Simulation summary

* SrMn2As2 in P-3m1: r2SCAN formation energy -0.9 eV/atom
* B2 HfOs: r2SCAN density 17.93 g/cm³, energy above competing phases -236 meV/atom, cohesive energy 8.01 eV/atom, states at Fermi level 0.13 per eV per atom
* BrCo8La in P-3: r2SCAN formation energy -0.2 eV/atom
* BeCo in Pm-3m: r2SCAN largest atomic moment 0.51 μB, magnetisation 0.31 T, size of the spin polarisation at Fermi level 64 %
* BaCaAlF7 in P-421m: HSE06 theoretical least direct gap 7.96 eV
* Fe2Ge2Th in I4/mmm: r2SCAN volume 18 Å³/atom
* Co2NiSe5Zn2 in P-4m2: r2SCAN formation energy -0.5 eV/atom
* CaMn2Si2 in I4/mmm: r2SCAN largest atomic moment 3.47 μB, magnetisation 0.00 T, size of the spin polarisation at Fermi level 0.0 %, lead of parallel spins over the best other order -191 meV per magnetic atom
* Ni7O8 in Fm-3m: r2SCAN theoretical least direct gap 1.11 eV
* Heusler MnNi2Sb in Fm-3m: r2SCAN strain at the best match to Si(001) that keeps its symmetry 9.7 %, smallest cell that fits Si(001) within 2% 74 Å², strain at the best simple match to Si(001) that keeps its symmetry 9.7 %, strain at the best simple match to Si(001) 9.7 %
* dibarium ferrite in P4/mmm: r2SCAN theoretical band gap 1.1 eV
* Ba2F6Fe in I4/mmm: r²SCAN+U strain at the best match to Fe(001) that keeps its symmetry 3.8 %
* L21 NiRh2Sn: r2SCAN density 11.00 g/cm³, cohesive energy 4.97 eV/atom
* C2CaO6Zn in R-3: r2SCAN net magnetic moment 0.0 μB/atom
* sodium ferrite in I-42d: r²SCAN+U density 3.42 g/cm³, energy above competing phases 13 meV/atom; vs experiment: NaFeO2 (phase not stated): density 4.05 g/cm³
* Mn5Ni2GaSn in P3m1: r2SCAN volume 14 Å³/atom
* BaAl(BO3)F2 in P-62c: r2SCAN formation energy -3.5 eV/atom
* iron trifluoride in R32, transition: Néel: r²SCAN linear response Curie-Weiss temperature by linear response -594 K, magnon bandwidth by linear response 69 meV, magnon speed by linear response 23.5 km/s; vs experiment: FeF3 (rhombohedral, R-3c): Curie-Weiss temperature -610 K (single crystal)
* AsKSr in P4/nmm: r2SCAN formation energy -1.0 eV/atom
* B1 lithium chloride: HSE06 theoretical least direct gap 7.78 eV; vs experiment: band gap 9.5 eV (rock-salt, approximate)
* BrCPr2 in P63/mmc: r2SCAN density 6.46 g/cm³, energy above competing phases -66 meV/atom, states at Fermi level 0.40 per eV per atom
* BNi4Sc in P6/mmm: r2SCAN density 7.03 g/cm³, energy above competing phases 18 meV/atom, cohesive energy 5.25 eV/atom, states at Fermi level 0.42 per eV per atom
* Ag6ClF3Mo2O7 in P3m1: r2SCAN volume 15 Å³/atom; vs experiment: volume 14.97 Å³/atom (diffraction)
* BHf2P in P63/mmc: r2SCAN strain at the best match to AlN(0001) that keeps its symmetry 2.4 %, smallest cell that fits AlN(0001) within 2% 75 Å², strain at the best simple match to AlN(0001) 11.3 %
* BrCSc2 in R-3m, partner: Mg(0001), face: (0 1 2): PBEsol work of adhesion to Mg(0001) by PBEsol 0.96 J/m², wetting ratio with Mg(0001) by PBEsol 0.76, energy of the interface with Mg(0001) by PBEsol 1.09 J/m²
* SrCa(OH)4 in I41/a: HSE06 theoretical band gap 6.2 eV
* Mn4Ni5Be in P4/mmm: r2SCAN strain at the best match to Si(001) that keeps its symmetry 5.1 %, smallest cell that fits Si(001) within 2% 59 Å², strain at the best simple match to Si(001) that keeps its symmetry 5.1 %, strain at the best simple match to Si(001) 5.1 %
* CuNi3O4 in P4/nmm: PBE+U formation energy -1.0 eV/atom
* zinc-blende manganese(II) selenide in F-43m: HSE06 volume 26 Å³/atom; vs experiment: volume 24.64 Å³/atom (diffraction)
* BaFe2LaO6 in Fm-3m: r2SCAN largest atomic moment 3.48 μB, magnetisation 0.00 T, size of the spin polarisation at Fermi level 0.0 %, lead of parallel spins over the best other order -11 meV per magnetic atom
* L21 AlCoMn2: r2SCAN density 6.28 g/cm³, cohesive energy 4.01 eV/atom, states at Fermi level 0.36 per eV per atom
* BeCo5MnSi in P4/mmm: r2SCAN formation energy -0.3 eV/atom